Calculated properties

monoclinic Ba5 S3 Se1 Te1 (space group #8); hybrid DFT (HSE06); calculated bandgap: 2.7 eV
IrPb (space group Cmcm); HISS; calculated bandgap: 0.0 eV
cubic Co3 Ni1 Ru4 (space group #229), on the lattice of Co3NiMn4; HSEsol; calculated bandgap: 0.0 eV
trigonal S1 Se5 Zr3 (space group #156), at 1 GPa; evGW@r²SCAN; calculated bandgap: 1.1 eV
cubic Au4 In7 Sn1 (space group #215); DFT-PBEsol; calculated bandgap: 0.0 eV
Al6P2AsSb3 (space group P3m1); DFT-PBEsol; calculated bandgap: 0.3 eV
tetragonal Ag2 Au1 Se4 Ti1 Tl1 (space group #111); mBEEF; calculated bandgap: 1.2 eV
monoclinic Ag3 Al2 Cu1 (space group #6); HSE12+SOC; calculated bandgap: 0.0 eV
Sr2Fe2OSe2F2 (space group I4/mmm), at 12 GPa; hybrid DFT (HSE06) (remark: doubtful); calculated bandgap: 1.1 eV
cubic Ag2 P1 (space group #225); HISS; calculated bandgap: 0.0 eV
tetragonal Pt3 Ti5 (space group #115); vdW-DF; calculated bandgap: 0.0 eV
tetragonal Cu2 Ga1 In1 S4 (space group #82); hybrid DFT (HSE06); calculated bandgap: 1.7 eV
tetragonal Au3 Nb1 (space group #129); DFT (r2SCAN); calculated bandgap: 0.0 eV
monoclinic Hg4 Mg1 Se4 Te2 Zn1 (space group #8), at 2 GPa; hybrid DFT (HSE06); calculated bandgap: 0.8 eV
rhombohedral C1 Ge1 Si8 (space group #160), at 8 GPa; hybrid DFT (HSE06); calculated bandgap: 0.0 eV
rhombohedral B2 Ga2 In1 P5 (space group #160); hybrid DFT (HSE06); calculated bandgap: 0.8 eV
NbV3C4 (space group Pmm2); hybrid DFT (HSE06); calculated bandgap: 0.0 eV
Ti3N4 (space group C2/m); AM05; calculated bandgap: 0.3 eV [experiment: Ti3N4 (phase not stated): optical gap = 0.93 eV]
orthorhombic Al1 O1 Sc3 (space group #65); DFT-PBEsol; calculated bandgap: 0.0 eV
trigonal Mo3 S4 Se2 (space group #156); hybrid DFT (HSE06); calculated bandgap: 0.0 eV
tetragonal Ba4 Ge3 O10 (space group #139), +0.75% uniaxial strain along [110]; LC-ωPBE; calculated bandgap: 7.5 eV
rhombohedral ordered Mg0.5Cd0.5S (space group #160), +1% uniaxial strain along [0001]; WC; calculated bandgap: 1.9 eV
In3AlP2Sb2 (space group Pmm2); DFT (r2SCAN); calculated bandgap: 0.5 eV
cubic Ba2 O6 Sn1 Zr1 (space group #225); r²SCAN0; calculated bandgap: 7.2 eV [experiment: BaZr0.5Sn0.5O3 (alloy, Pm-3m): band gap = 4.2 eV (UV-vis diffuse reflectance at room temperature)]